Calculated properties

Crystal & Space group & Case & Method & Remark & Calculated minimum vertical band gap [eV] & observed \\
\hline
Ge1 Hf1 N8 Si4 & Pm & - & PBE & - & 2.901 & - \\
ordered Ga$_{0.75}$Al$_{0.25}$N & P3m1 & - & GW (G₀W₀@PBEsol) & - & 3.621 & Ga0.75Al0.25N (alloy, P63mc): band gap 3.95 eV (film, 106 nm, 300 K, spectroscopic ellipsometry) \\
Ba2SrSeO6 & R-3 & on the lattice of Ba2SrWO6 & PBEsol & - & 2.141 & - \\
β-tridymite SiO$_2$ & P6$_3$/mmc & at 4 GPa & HSE06@PBE & - & 7.261 & SiO2 (P42/mnm) at ambient pressure: optical gap 8.75 eV (single crystal, 290 K, optical absorption threshold) \\
Cd1 Pb1 S2 & Pmmn & - & LDA & - & 1.376 & - \\
ordered Al$_{0.25}$In$_{0.25}$Ga$_{0.5}$Sb & Pm & biaxial ε$_∥$ = +1.6%, (001) plane & rSCAN & doubtful: the gap is so narrow that the bands may be crossed or inverted & 0.055 & - \\
Ba1 Bi1 Hf1 Na1 O6 & F$\bar{4}$3m & - & PBE0@PBE & - & 3.890 & - \\
ordered Hg$_{0.8}$Zn$_{0.2}$S & I$\bar{4}$m2 & - & PBE+D3 & doubtful: the gap is so narrow that the bands may be crossed or inverted & 0.068 & - \\
cubic BaTiO$_3$ & - & biaxial ε$_∥$ = +0.75%, (110) plane & HSE06 & - & 3.076 & unstrained BaTiO3 (Pm-3m): band gap 3.41 eV (thermal gap from high-temperature equilibrium conductivity (above 600 C), conductivity minimum vs PO2) \\
Mg1 O4 Sn3 & R3m & - & PBE0 & - & 2.846 & - \\
BaSrHf2O6 & P4/mmm & - & vdW-DF-cx & - & 3.835 & - \\
tetragonal ZrOS & - & biaxial ε$_∥$ = +1%, (001) plane & HSE06 & - & 1.707 & - \\
LiAgS & F-43m & - & HSE06 & - & 1.643 & - \\
B3 N2 P1 & Cm & uniaxially strained by -2.4% along [010] & LDA & - & 1.244 & - \\
S1 Se1 Zr1 & P3m1 & - & PBE+D3(BJ) & - & 1.207 & - \\
ordered CaTe$_{0.75}$Se$_{0.25}$ & Pm$\bar{3}$m & - & HSE06@PBE & - & 2.469 & - \\